DFT results

1. monoclinic ordered CuAlTe1.5S0.5 in C2: r2SCAN+rVV10 density 5.04 g/cc, ΔE vs. competing phases 33 meV atom⁻¹, cohesive energy 3.79 eV/atom
2. wurtzite InP in P6_3mc: G0W0 with spin-orbit coupling theoretical VBM–CBM gap 1.44 eV; vs experimental value: InP (P63mc): band gap = 1.42 eV (nanostructure, 300 K, photoluminescence)
3. CsCuCdS2 in I-4m2, (105) surface: DFT-r2SCAN (remark: perhaps lowered by a distortion) surface energy per unit area 0.23 J m⁻²
4. orthorhombic Pd4Ag3 in Immm: DFT-r2SCAN rms Fermi velocity 5.98 10⁵ m/s, plasma frequency for light polarized along a 6.33 eV, plasma frequency ω_p along b 5.11 eV, ω_p (E ∥ c) 4.67 eV
5. monoclinic La2Ag3Zn in Cm: DFT-r2SCAN theoretical VBM–CBM gap 0.00 eV
6. Mn2Pd5Zn in Pbam: DFT-r2SCAN max. atomic moment 4.15 Bohr magnetons, volume magnetization μ_0M 0.89 T, magnitude of the spin polarization at the Fermi level 8 %, energetic preference for ferromagnetism over the lowest-lying alternative ordering 47 meV per magnetic atom
7. SrO2 in I4/mmm: G₀W₀@r2SCAN theoretical minimum direct G0W0 band gap without excitonic effects 5.91 eV
8. orthorhombic Nb5Rh in Cmmm, wavelength: 633, thickness: 10: DFT-PBEsol mean absorption cross section per unit volume of a small sphere in water at wavelengths from 400 to 700 nm 11.3 μm² per μm³, mean absorption cross section per unit volume of a small sphere in water at wavelengths from 700 to 1350 nm 2.4 μm² per μm³, mean interband contribution to Im ε between 800 and 2500 nm 73.4
9. rhombohedral CoPt2Al4 in R-3m: DFT-PBEsol density 9.11 g/cc, ΔE vs. competing phases -1 meV atom⁻¹, density of states at the Fermi level 0.16 per eV per atom
10. Ga2GeS in I-42d: r2SCAN, Reuss's bound at 300 K B_R (300 K, r2SCAN) 62.2 GPa
11. MgAg6Sn in P4/mmm: DFT-r2SCAN second-highest principal plasma energy divided by the highest 0.94, solar absorption efficiency of a flat surface 22 %, light transmittance τ_v of a layer of thickness 10 nm under daylight illumination 32 %, plasmonic FOM (−Re ε/Im ε) at 633 nm 1.53, reflectance (633 nm) 78 %, ΔR between polarizations at 633 nm 9 points
12. orthorhombic MgCd2O3 in Cmc2_1: DFT-r2SCAN density 5.66 g/cc, ΔE vs. competing phases 85 meV atom⁻¹, cohesive energy 3.80 eV/atom
13. trigonal ordered Sn0.5Ge0.5O2 in P3_121: DFT-r2SCAN volume per atom 15.1 Å^3/atom
14. Cr2GaC in P63/mmc: DFT-r2SCAN bulk modulus B_0 145 GPa; vs experimental value: bulk modulus = 188 GPa (powder, synchrotron XRD in a diamond anvil cell to 50 GPa)
15. Th4GeAs3 in Cmmm: phonons alone in r2SCAN, at 300 K r2SCAN electron mean free path at 300 K 8.4 nm
16. Ca5Au3 in I4/mcm: r2SCAN+rVV10 G 17 GPa, E 44 GPa
17. orthorhombic Ba2Nb2O7 in Cmcm, gap: own, wavelength: 589, thickness: 500: r2SCAN with independent particles and r2SCANh's gap, at 589 nm refractive index n at 589 nm (below the direct band gap) 2.20, birefringence at 589 nm (if below the direct band gap) 0.104
18. rhombohedral PbSnTeSe in R3m: DFT-HSE06 (remark: without spin-orbit coupling) theoretical VBM–CBM gap 0.41 eV
19. monoclinic YZr4N4 in C2/m: DFT-PBEsol logarithmically averaged phonon energy ħω_log 30.9 meV, clean-limit London penetration depth 63 nm, superconducting coherence length in the clean limit 134 nm, relative width of the superconducting gap distribution on the Fermi surface 56 %, product λ⟨ω²⟩ of EPC constant and mean square phonon frequency 837 meV²
20. Cu2MgSiSeS3 in Cm: Boltzmann equation in the hybrid HSE06 proportion of lattice thermal conductivity due to interband phonon tunnelling at 300 K (Boltzmann transport, HSE06) 2.80 %, κ_ph anisotropy ratio (max/min, 300 K, HSE06-BTE) 1.17, κ_L along the lowest-κ direction at 300 K (HSE06, BTE) 4.45 W m⁻¹ K⁻¹, mean relative phonon linewidth at 300 K (HSE06) 2.9 %, direction-averaged lattice thermal conductivity κ_lat at 300 K from the HSE06 phonon BTE 4.92 W m⁻¹ K⁻¹
21. monoclinic Mg2TeO5 in C2/c: DFT-r2SCAN κ_lat along the a axis at 300 K from the phonon Boltzmann equation in r2SCAN 9.22 W m⁻¹ K⁻¹, component of the lattice thermal conductivity tensor along b at 300 K (DFT-r2SCAN, BTE) 8.62 W m⁻¹ K⁻¹, c-axis phonon thermal conductivity κ_ph at T = 300 K (Boltzmann transport equation, r²SCAN meta-GGA) 13.47 W m⁻¹ K⁻¹, Λ at κ_cum/κ_L = 0.5 (r2SCAN phonon BTE, 300 K) 46.6 nm, average lattice thermal conductivity κ_L at 300 K without isotope scattering (Boltzmann transport equation, r2SCAN) 10.57 W m⁻¹ K⁻¹, 4ph scattering rate Γ_4ph normalised by the total rate for heat-carrying modes at 300 K (BTE with r2SCAN force constants) 5.0 %
22. rhombohedral LuBi3O6 in R-3: DFT-r2SCAN density 9.23 g/cc, ΔE vs. competing phases 38 meV atom⁻¹, cohesive energy 4.71 eV/atom
23. (001) alpha-BaZn2As2 surface in Pnma: DFT-r2SCAN surface energy per unit area 0.65 J m⁻²
24. ReSi in P213: DFT-r2SCAN volume per atom 13.5 Å^3/atom; vs experimental value: volume = 13.61 Å³/atom (diffraction)